formula  symmetry  system  method  remark  result  experimental value
alpha-LiAlO2  R-3m  (11-20) biaxial strain, ε = +1.6%  DFT (PBEsol)  -  unit cell dimension c 14.43 angstrom; mass density 3.302 g/cm³; avg. NN distance rNN 1.971 angstrom; d_min(O–first shell) 1.919 angstrom; maximum first-shell O–neighbour separation r_max 2.144 angstrom; lattice strain perpendicular to the (11-20) planes -0.431 %  unstrained LiAlO2 (α, R-3m): a = 2.799, c = 14.18 Å, density = 3.41 g/cm³
tetragonal PbTiO3  -  (001) biaxial strain, ε = -2%  DFT (PBEsol)  doubtful  unit cell dimension c 4.554 angstrom; d_min(O–first shell) 1.751 angstrom  unstrained PbTiO3 (P4mm): a = 3.904, c = 4.157 Å (295 K, experimental ambient value quoted from Joseph et al.)
AlB2-type ZrB2  -  (10-10) biaxial strain, ε = +0.5%  DFT (PBEsol)  -  unit cell dimension c 3.524 angstrom; mass density 6.147 g/cm³; avg. NN distance rNN 2.056 angstrom; d_min(B–first shell) 1.818 angstrom; maximum first-shell B–neighbour separation r_max 1.828 angstrom; lattice strain perpendicular to the (10-10) planes -0.160 %  unstrained ZrB2 (AlB2 type, P6/mmm): c = 3.537 Å; unstrained ZrB2 (P6/mmm): density = 6.11 g/cm³ (theoretical density)
α-AlF3  R-3c  -  DFT (PBEsol)  -  unit cell dimension c 12.58 angstrom; mass density 3.147 g/cm³; avg. NN distance rNN 1.818 angstrom; d_min(Al–first shell) 1.818 angstrom; maximum first-shell Al–neighbour separation r_max 1.818 angstrom  a = 4.92, c = 12.48 Å (D0_14), density = 3.18 g/cm³
hcp Zn  -  [11-20] axis strained uniaxially by +2.4%  DFT (PBEsol)  doubtful: the k-mesh, or the interpolation on it, may be too coarse  unit cell dimension c 4.613 angstrom; mass density 7.652 g/cm³; avg. NN distance rNN 2.648 angstrom; d_min(Zn–first shell) 2.648 angstrom; maximum first-shell Zn–neighbour separation r_max 2.782 angstrom; mean ε_trans -0.555 %  unstrained Zn (hcp, P63/mmc): a = 2.66, c = 4.937 Å; unstrained Zn (hexagonal close-packed, P63/mmc): density = 7.14 g/cm³
KO3Br  R3m  at 3 GPa  r2SCAN meta-GGA  doubtful  unit cell dimension c 7.747 angstrom  KO3Br (R3m) at ambient pressure: a = 6.014, c = 8.156 Å
calcite-type MgCO3  -  (10-10) biaxial strain, ε = +0.8%  DFT (PBEsol)  -  unit cell dimension c 15.00 angstrom; mass density 2.982 g/cm³; avg. NN distance rNN 1.455 angstrom; d_min(C–first shell) 1.293 angstrom; maximum first-shell C–neighbour separation r_max 1.294 angstrom; lattice strain perpendicular to the (10-10) planes -0.458 %  unstrained MgCO3 (R-3c): density = 2958 kg/m³ (293 K); unstrained MgCO3 (magnesite, R-3c): a = 4.633, c = 15.016 Å
3R-CaSi2  R-3m  -2.4% uniaxial strain along [1-100]  DFT (PBEsol)  -  unit cell dimension c 15.71 angstrom; mass density 2.468 g/cm³; avg. NN distance rNN 2.599 angstrom; d_min(Si–first shell) 2.379 angstrom; maximum first-shell Si–neighbour separation r_max 2.397 angstrom; mean ε_trans 0.547 %  unstrained CaSi2 (3-layer polytype, R-3m): a = 3.825, c = 15.882 Å (powder X-ray diffraction); unstrained CaSi2 (C12, R-3m): density = 2.5 g/cm³
trigonal PbGaGeH  P3m1  -  r2SCAN meta-GGA  doubtful  unit cell dimension c 5.083 angstrom  -
BeZnS2  P-4m2  -2.4% uniaxial strain along [100]  DFT (PBEsol)  -  unit cell dimension c 5.216 angstrom; mass density 3.507 g/cm³; avg. NN distance rNN 2.158 angstrom; d_min(Zn–first shell) 2.288 angstrom; maximum first-shell Zn–neighbour separation r_max 2.294 angstrom; mean ε_trans 0.609 %  -
tetragonal B3N2As  I-4m2  [100] axis strained uniaxially by -1%  DFT (PBEsol)  -  unit cell dimension c 12.17 angstrom; mass density 4.648 g/cm³; avg. NN distance rNN 1.691 angstrom; d_min(As–first shell) 1.951 angstrom; maximum first-shell As–neighbour separation r_max 1.957 angstrom; mean ε_trans 0.148 %  -
hexagonal MgB2  -  [11-20] axis strained uniaxially by -1%  DFT (PBEsol)  -  unit cell dimension c 3.509 angstrom; mass density 2.700 g/cm³; avg. NN distance rNN 1.999 angstrom; d_min(B–first shell) 1.758 angstrom; maximum first-shell B–neighbour separation r_max 1.763 angstrom; mean ε_trans 0.136 %  unstrained MgB2 (P6/mmm): density = 2.62 g/cm³ (X-ray density); unstrained MgB2 (hexagonal, P6/mmm): a = 3.086, c = 3.522 Å